Calculated properties

## CdTiSeO6 in P-31c, on the lattice of CdTiTeO6
DFT-r2SCAN results
computed direct band gap: 2.167 eV

## Sc8Si in I4/mmm
MACE-MPA-0 (machine-learned potential) results
B0: 60 GPa

## In4AlAs2Sb3 in Imm2
LAK results
harmonic average of the effective mass of holes over crystal directions: 0.093 mₑ

## iron in Fm-3m
DFT (LDA) results
magnetic moment per atom: 0.05 μB per atom
measured: Fe (cubic): saturation moment per atom = 2.22 μB (low temperature)

## PtNiCo2Mo4 in Pmm2
DFT-PBEsol results
remark: without LO-TO splitting
highest optical phonon frequency at Γ: 268 cm-1

## ordered Al0.75Ga0.25PS3Se in P1, -0.5% biaxial strain in the (001) plane
DFT-HSE06 results
computed band-gap energy: 3.09 eV

## C12H12Br2Cl2CuN2 in P-1, -1.5% biaxial strain in the (001) plane
PBEsol+DMFT results
max. long-lived d moment (PM state): 0.211 μB
maximum instantaneous local moment of a d shell: 0.494 μB

## rock-salt YN in Fm-3m
DFT-PBEsol results
average volume per atom: 14.3 Å³/atom
measured: volume = 14.65 Å³/atom (diffraction)

## C4H10N2O4 in P2_12_12_1
optB88-vdW results
computed band-gap energy: 4.78 eV
measured: optical gap = 5.1 eV (single crystal, UV-vis absorbance and diffuse reflectance edge)

## ordered Ga0.2Al0.8As0.2Sb0.8 in Cm
DFT-PBEsol results
average volume per atom: 27.8 Å³/atom

## ordered In0.8Ga0.2P0.8As0.2 in I-4m2
MACE-MPA-0 (machine-learned potential) results
lowest optical phonon frequency at Γ (imaginary shown as negative): 50.57 cm-1

## In2Ti6N in P4/mmm
PET-OMat-S (machine-learned potential) results
average volume per atom: 16.3 Å³/atom

## MgZr2Mo in P4/mmm
DFT-HSE06 results
D(E) averaged from about 0.2 eV below to about 0.2 eV above EF: 0.688 states/eV per atom
mean Fermi velocity ⟨vF⟩: 4.356 10⁵ m/s

## ZrCo2P2 in P-3m1
HSEsol results
D(E) averaged from about 0.2 eV below to about 0.2 eV above EF: 0.513 states/eV per atom

## B2 AlIr in Pm-3m
DFT (LDA) results
remark: doubtful
mean Fermi velocity ⟨vF⟩: 4.277 10⁵ m/s

## Mg3Zn3P4 in P-43m
DFT (LDA) results
heat of formation: -0.27 eV per atom